Q: What does DFT (r2SCAN) give for Ca2ZnNAs in P2_1/m?
A: The mean atomic volume is 19.7 Å^3/atom.

As measured, TiSe2 (P-3m1) has a volume of 21.60 Å³/atom (diffraction).
Q: What does optB88-vdW give for TiSe2 in R-3m?
A: The mean atomic volume is 23.7 Å^3/atom.

Q: What does PET-OMAD-S (machine-learned potential) give for HfTa3Si2 in Fmm2?
A: The mean atomic volume is 16.3 Å^3/atom.

Q: What does DFT (r2SCAN) give for HfTiIrAl8 in I4/mmm?
A: The mean atomic volume is 16.4 Å^3/atom.

Q: What does SevenNet-0 (machine-learned potential) give for CsRb3Cd4O2Se4 in P1?
A: The mean atomic volume is 29.6 Å^3/atom.

Task: estimate the MACE-MPA-0 (machine-learned potential) result for Cu3Ag2Cd in Cmmm (remark: doubtful: it relaxed to a cell whose proportions differ from the given one's by over 8%).
Answer: mean atomic volume 15.5 Å^3/atom

Q: What does hybrid DFT (HSE06) give for Mn3SnN in Cmcm (remark: doubtful: it relaxed to a cell whose proportions differ from the given one's by over 8%)?
A: The mean atomic volume is 16.3 Å^3/atom.

Q: What does PET-OMat-S (machine-learned potential) give for IrPt4 in I4/m?
A: The mean atomic volume is 15.4 Å^3/atom.

Task: estimate the MACE-MPA-0 (machine-learned potential) result for Ba2HfZrSn4O14 in C2.
Answer: mean atomic volume 16.7 Å^3/atom

Q: What does hybrid DFT (HSE06) give for Ta3Ti2WRu6 in Imm2?
A: The mean atomic volume is 15.0 Å^3/atom.

Task: estimate the PET-MAD-S 1.6 (machine-learned potential) result for ZnCdGa in P4/nmm.
Answer: mean atomic volume 18.5 Å^3/atom

Q: What does DFT-PBEsol give for BaSiGe in P2/c?
A: The mean atomic volume is 26.0 Å^3/atom.

Task: estimate the DFT-PBEsol result for RuCo2NiPtAl5 in Amm2.
Answer: mean atomic volume 12.4 Å^3/atom

Q: What does DFT-PBEsol give for LaPtPdAl2 in P4/nmm?
A: The mean atomic volume is 19.2 Å^3/atom.

Q: What does DFT (r2SCAN) give for Ga3Al2BAs6 in Cm?
A: The mean atomic volume is 21.2 Å^3/atom.

Task: estimate the PET-OMat-S (machine-learned potential) result for Be3HgSe4 in P-43m.
Answer: mean atomic volume 20.4 Å^3/atom

Task: estimate the HISS result for Ag2Au7Cu in Pm.
Answer: mean atomic volume 17.0 Å^3/atom

In the lab, Bi2S3 (Pnma) shows a volume of 25.36 Å³/atom (diffraction).
Task: estimate the hybrid DFT (HSE06) result for Bi2S3 in R-3c.
Answer: mean atomic volume 27.9 Å^3/atom

Q: What does PET-OMat-S (machine-learned potential) give for FeCoB2 in Pmc21?
A: The mean atomic volume is 7.8 Å^3/atom.

Q: What does DFT-PBEsol give for Ca3Zn9InGa2 in Fmm2?
A: The mean atomic volume is 19.0 Å^3/atom.

Q: What does DFT (r2SCAN) give for Pt7Ag4 in C2/m?
A: The mean atomic volume is 15.9 Å^3/atom.

Task: estimate the PET-MAD-S 1.6 (machine-learned potential) result for B4As3P in P6_3mc.
Answer: mean atomic volume 13.2 Å^3/atom

Q: What does DFT-PBEsol give for Mn2HfWO8 in Cmmm (remark: not the ground state)?
A: The mean atomic volume is 11.3 Å^3/atom.

Task: estimate the DFT (LDA) result for Y4BSe3 in Cmmm.
Answer: mean atomic volume 21.7 Å^3/atom

Q: What does MACE-MPA-0 (machine-learned potential) give for BaPdAgZn in R3m?
A: The mean atomic volume is 25.6 Å^3/atom.

Task: estimate the hybrid DFT (HSE06) result for Zn2ZrSn3O10 in Cm.
Answer: mean atomic volume 13.2 Å^3/atom

Task: estimate the DFT-PBEsol result for Ti3Ru3Ni2Al2 in Amm2.
Answer: mean atomic volume 13.3 Å^3/atom

Q: What does MACE-MPA-0 (machine-learned potential) give for Pt3PdNi4 in P4mm?
A: The mean atomic volume is 13.4 Å^3/atom.

Task: estimate the DFT-PBEsol result for ScTa6Nb2 in Immm.
Answer: mean atomic volume 18.0 Å^3/atom

Task: estimate the DFT (r2SCAN) result for Mn4GeS8 in F-43m.
Answer: mean atomic volume 19.1 Å^3/atom

Task: estimate the DFT-PBEsol result for Y2SiGeO7 in P4_3.
Answer: mean atomic volume 12.5 Å^3/atom

Task: estimate the r²SCAN+D3(BJ) result for Sr2ZnAl3 in Cm.
Answer: mean atomic volume 24.2 Å^3/atom